Compound	Space group	Case	Method	Remark	Result	observed
SnGeO4	Cmmm	(100) surface, 6.5 Å film	MACE-MPA-0 (machine-learned potential)	-	surface energy per unit area 0.81 J/m2	-
Ga5InSe6	-	two-dimensional crystal	PBEsol	doubtful	VBM depth below vacuum 5.83 eV	-
ordered YSc1.5In0.5N3	Pm	neutral nitrogen monovacancy (VN) (site 6 of 6), 36-atom cell	PBE	-	mean outward displacement of first-shell atoms from the defect site 0.018 angstrom; maximum atomic displacement in the host lattice 0.179 angstrom	-
ordered Si0.625Ge0.375	P1	neutral silicon monovacancy (VSi) (site 2 of 5), 32-atom cell, Ge-rich	SCAN	doubtful: it includes the strain energy of another functional's geometry	formation energy E_f 3.45 eV	-
epsilon-InSe	-	-	HSE06@PBE	-	computed widest DOS gap near the Fermi level E_F 0.894 eV; computed E_LUMO − E_HOMO 0.894 eV	band gap = 1.31 eV (4 K, near-band-edge photoluminescence peak)
Si4H	-	two-dimensional crystal, with F for the outermost H	PBEsol	-	VBM depth below vacuum 6.37 eV	-
ordered AgIn0.5Al0.5Se2	I-4	-	PBEsol	-	lattice parameter a 5.986 angstrom; cell length c 11.46 angstrom; crystal density 5.448 g/cm^3; mean nearest-neighbour (NN) spacing 2.483 angstrom; shortest interatomic distance 2.408 angstrom	-
BiGaZr2	Amm2	(010) slab, 7.8 Å film	PBEsol	-	electronic density of states near the Fermi level (within about 0.2 eV) 1.057 states/eV per atom	-
CeLaO3	P3m1	-	PBEsol	-	maximum spin magnetic moment on a single atom 0.840 μB	-
BiSb3S2Te4	Cm	In substituting for Sb (site 3 of 3), 1 in 9	SevenNet-0 (machine-learned potential)	doubtful: it includes the strain energy of another functional's geometry	energy of substitution -0.81 eV	-
RuB2	Pmmn	N substituting for B, 1 in 16	PBEsol	-	energy of substitution 1.25 eV	-
CoFe2Mn	P3m1	(11-20) slab, 4.9 Å film	PBEsol	doubtful: the cells may differ in a second way, such as a distortion that only some of them made, so their differences needn't come from the stated change	work function Φ 4.60 eV	-
CuPt-ordered In0.5Ga0.5As	R3m	-	r2SCAN	-	lattice parameter a 4.164 angstrom; cell length c 20.47 angstrom	-
CaCrO4	I41/amd	(110) surface, 10.4 Å film	r2SCAN+rVV10	doubtful	computed minimum vertical band gap 2.533 eV	-
Ta2O5	Pmmn	(010) slab, 19.7 Å film	r2SCAN	-	conduction band minimum below the vacuum level 4.33 eV	Ta2O5 (phase not stated): electron affinity = 3.3 eV
TiSiO4	F-43m	neutral Si vacancy, 24-atom cell	PBEsol+U	-	computed widest DOS gap near the Fermi level E_F 3.638 eV; computed E_LUMO − E_HOMO 0.000 eV	-
Cu3TaSe2S2	Cmm2	-	rev-vdW-DF2	doubtful	conduction-band effective mass 1.10 m0	-
ordered W0.5Mo0.5TeS	P3m1	-	rVV10	-	V/N 22.1 Å3/atom	-
FeTeS	Pmn21	(100) surface, 9.0 Å film	PBEsol	doubtful	surface energy per unit area 1.14 J/m2	-
GeCSi10	Cm	-	LDA	doubtful: the gap is so narrow that the bands may be inverted	hole effective mass (harmonic mean over directions) 0.249 m0	-
fcc Pd	-	(110) slab, 9.6 Å film	LDA	doubtful: the average over energy may be far from the value at the Fermi level itself, and can even change the other way	electronic density of states near the Fermi level (within about 0.2 eV) 2.204 states/eV per atom	-
InGa3Se4	Cm	sheet, 2 layers	HSE06@PBE	doubtful	conduction band minimum below the vacuum level 3.94 eV	-
ZnMnTe2	Pnnm	(001) slab, 8.3 Å film	PBE	doubtful: it includes the strain energy of another functional's geometry	surface energy per unit area -0.18 J/m2	-
orthorhombic CsPbBr3	Pnma	(010) surface, 9.1 Å film	PBEsol	-	computed minimum vertical band gap 3.157 eV	-